With DFT (PBEsol), we obtain for zincospiroffite (Zn₂Te₃O₈) a volume per atom of 14.5 Å3/atom. In experiments on Zn2Te3O8 (C2/c), the volume is 14.82 Å³/atom (diffraction). With PET-OMat-S (machine-learned potential), we obtain for ordered Mn₃Ga₀.₅Al₀.₅ (space group Cmmm, #65) a softest optical mode frequency at q = 0 (negative if unstable) of -28.73 cm-1. Calculations on silver(I) chloride (AgCl) (space group P6₃mc, #186) with DFT (PBEsol) (remark: doubtful) yield an average high-frequency dielectric constant of 4.173 and a static refractive index n(0) averaged over directions of 2.043. Experimentally, AgCl (NaCl type, Fm-3m) has an electronic permittivity of 4.04. Experimentally, AgCl (chlorargyrite, Fm-3m) has a refractive index of 2.096 (at 486 nm). Calculations on ordered Sc₀.₈In₀.₂N (space group R3̄m, #166) (+0.75% biaxial strain in the (10-10) plane) with DFT (PBE) yield an out-of-plane strain normal to (101̄0) of -0.374 %. Calculations on ordered WS₁.₂₅Se₀.₇₅ (space group Pm, #6) (+1% biaxial strain in the (001) plane, other dimensions held) with HSE06@PBE yield a theoretical direct band gap of 1.547 eV. With DFT (PBE), we obtain for MgSr₂B₂O₆ (space group C2/m, #12) (remark: doubtful) an orientationally averaged effective hole mass (harmonic average) of 2.268 m_0. With DFT (r2SCAN), we obtain for Ga₃B₂NP₄ (space group R3m, #160) (+2.25% shear strain between [0001] and [11-20]) a mean nearest-neighbour (NN) spacing of 1.999 angstrom, a distance from gallium to the closest atom in its first coordination shell of 2.085 angstrom and a longest Ga–neighbour distance in the first coordination sphere of 2.326 angstrom. Calculations on potassium cobalt trifluoride (KCoF₃) (space group P4/mmm, #123) with DFT (PBEsol) yield a largest atomic spin magnetic moment of 2.517 μ_B. In the lab, KCoF3 (P4/mmm) shows an ordered moment of 3.33 μB (powder, for Co, neutron diffraction). With DFT (PBE), we obtain for Ga4Se3S (space group P3m1) a theoretical energy band gap of 0.98 eV. With DFT (PBEsol), we obtain for ordered Sn₀.₅Si₀.₅S₂ (space group I4̄, #82) a theoretical energy band gap of 2.13 eV. With GLLB-SC, we obtain for Ge3HfO8 (space group Immm) an average electron effective mass of 0.32 m_0. With DFT (PBE), we obtain for Mo₃Nb (space group Pm3̄m, #221) a density of 9.491 g cm⁻³, a mean nearest-neighbour (NN) spacing of 2.866 angstrom, a lattice parameter along the a axis of 4.054 angstrom and an average Mo-site bond length (12 nearest neighbors) of 2.866 angstrom. Calculations on HgMg3S2Se2 (space group P3m1) (-1% biaxial strain in the (11-20) plane) with DFT (PBEsol) yield a volume per atom of 24.8 Å3/atom. Calculations on huntite-type Ga₃YB₄O₁₂ (space group R32, #155) with MACE-MPA-0 (machine-learned potential) yield a volume per atom of 9.9 Å3/atom. With GW (G0W0@PBE), we obtain for wurtzite aluminium antimonide (space group P6₃mc, #186) (+2.25% biaxial strain in the (0001) plane) a theoretical direct band gap of 1.250 eV. Measurements on unstrained AlSb (zincblende, F-43m) find a smallest direct gap of 2.3 eV (0 K, at zone centre). Calculations on CdGePAs (space group R3m, #160) with DFT (LDA) (remark: doubtful: it includes the strain energy of another functional's geometry) yield a ΔE_f of 0.11 eV per atom. Calculations on HfSi3C2Ge2 (space group P3m1) with MACE-MPA-0 (machine-learned potential) yield a ΔE_f of 0.03 eV per atom. Calculations on ordered Nb₀.₅Ta₀.₅Ge (space group P4/mmm, #123) with SCAN yield a D(E) averaged from about 0.2 eV below to about 0.2 eV above E_F of 0.666 states/eV per atom and a Fermi velocity averaged over the Fermi surface of 5.364 10⁵ m/s. With DFT (PBEsol), we obtain for cadmoselite (cadmium(II) selenide) a density of 5.624 g cm⁻³, a mean nearest-neighbour (NN) spacing of 2.636 angstrom, a lattice parameter along the a axis of 4.309 angstrom, a c-axis length of 7.030 angstrom and an average Cd-site bond length (4 nearest neighbors) of 2.638 angstrom. Experiment gives CdSe (P63mc) a density of 5.74 g/cm³ (300 K) and a = 4.3, c = 7.02 Å (hexagonal, single crystal). Calculations on Al₇CoTi₄ (space group Imm2, #44) (-1.5% biaxial strain in the (001) plane) with DFT (PBE) yield a volume per atom of 15.1 Å3/atom. With MACE-MPA-0+D3(BJ) (machine-learned potential), we obtain for AlGaIn₃As₅ (space group R3m, #160) a G_Hill of 23.00 GPa, a Young's modulus (Voigt–Reuss–Hill average) of 61.35 GPa, an elastic constant C11 of 100.4 GPa, an elastic constant C12 of 44.95 GPa, an elastic constant C13 of 37.04 GPa and an elastic constant C33 of 114.2 GPa. Calculations on CuPt-ordered InGaAs2 (space group R3m) with DFT (PBE) yield a B_0 of 53 GPa. Calculations on a two-dimensional structure of SnTiZrS₆ (on the lattice of ZrTiSnSe6) with DFT (PBEsol) yield an orientationally averaged effective hole mass (harmonic average) of 0.409 m_0. With rigid-ion Morse (force field), we obtain for ordered Mg₀.₇₅Zn₀.₂₅O (space group P4/mmm, #123) (at 5 GPa) a softest optical mode frequency at q = 0 (negative if unstable) of 149.8 cm-1.